Calculated properties

ordered InTe0.25Se0.625S0.125, two-dimensional crystal, uniaxially strained in-plane by +3%, normal to a shortest lattice vector, remaining dimensions unchanged; HSE06@PBE; calculated band gap 2.03 eV
PdCoFe (#156); TPSS; net moment 1.63 μB/atom
FeB4 (Pnnm), at 2.5 GPa; DFT-PBEsol; volume 7.0 Å³/atom; vs measured: FeB4 (Pnnm) at ambient pressure: volume = 7.28 Å³/atom (diffraction)
TiNb5N6 (P-6m2); PET-MAD-S 1.6 (machine-learned potential); elastic constant C44 169.4 GPa
MnRu3 (Cmmm); DFT-PBE; density 10.69 g/cm³; mean distance to the nearest neighbour 2.573 Å; lattice constant a 2.775 Å; lattice constant b 4.529 Å; lattice constant c 8.856 Å; mean distance from the Ru site to its 8 nearest neighbours 2.646 Å
Zr2CoNaF11 (#12); DFT-PBE; volume 14.7 Å³/atom; vs measured: volume = 13.98 Å³/atom (293 K, diffraction)
AgW6 (#69); EAM (force field); volume 16.3 Å³/atom
PtPd2Co2Fe5 (#38); SCAN; density of states within about 0.2 eV of the Fermi level 0.665 states/eV per atom; spin polarisation near the Fermi level -62.46 %; largest spin moment on one atom 3.187 μB
Al2YLaO6 (#155); DFT-PBEsol; energy of formation -3.40 eV/atom
BiSbSe3, two-dimensional crystal, biaxial in-plane strain ε = +0.75%; DFT (LDA); calculated band gap 0.52 eV
CrCaO4 (#141); RPBE; calculated band gap 2.32 eV
TaWGeSi3 (#99); SevenNet-l3i5 (machine-learned potential); lowest optical phonon at the zone centre (negative if imaginary) 96.40 cm⁻¹
HfFe2 (Fd-3m); PET-OMat-S (machine-learned potential); shear modulus (Hill average) 66.10 GPa; Young's modulus (Hill average) 166.2 GPa; elastic constant C11 187.2 GPa; elastic constant C12 77.48 GPa; elastic constant C44 74.87 GPa; Poisson's ratio (Hill average) 0.257
CrPC (#166); DFT (LDA); density of states within about 0.2 eV of the Fermi level 0.692 states/eV per atom
Hg6Cr (#225); DFT-PBEsol; net moment 0.55 μB/atom
ordered Cd0.5Hg0.5Se (#115); PBE+D3(BJ); elastic constant C44 19.65 GPa; Poisson's ratio (Hill average) 0.380; longitudinal speed of sound in a polycrystal 3.157 km/s; transverse speed of sound in a polycrystal 1.389 km/s; elastic Debye temperature 151.3 K
Ga2InP2As (#119); DFT-PBEsol; lattice constant a 3.996 Å; lattice constant c 17.02 Å; density 4.778 g/cm³; mean distance to the nearest neighbour 2.418 Å
Nb4TaHfN6 (#156); DFT-PBE; density 10.18 g/cm³; mean distance to the nearest neighbour 2.235 Å; lattice constant a 2.977 Å; lattice constant c 17.33 Å; mean distance from the Hf site to its 6 nearest neighbours 2.288 Å
In2AlAsSb2 (C2/m); DFT-PBE; energy of formation 0.03 eV/atom
Zn6MgSe7 (#160), under biaxial strain of +0.8% in the (0001) plane; PET-MAD-S 1.6+D3(BJ) (machine-learned potential); energy relative to the unstrained cell 1.117 meV/atom; mean in-plane stress, positive in tension 0.971 GPa
ordered GeTe0.75Se0.25 (#160); DFT (r2SCAN); calculated band gap 0.47 eV
ReMoS2Se2 (#187), under biaxial strain of +3.6% in the (0001) plane; PBE+D3(BJ); strain normal to the (0001) plane -2.978 %
Ga3P2As (Imm2); PET-OMat-S (machine-learned potential); volume 21.8 Å³/atom
rutile TiO2 (P42/mnm), +1% biaxial strain in the (001) plane; TPSS (remark: without LO-TO splitting); top optical phonon 775 cm-1; vs measured: unstrained TiO2 (rutile, P42/mnm): highest zone-centre phonon = 826 cm⁻¹ (Raman)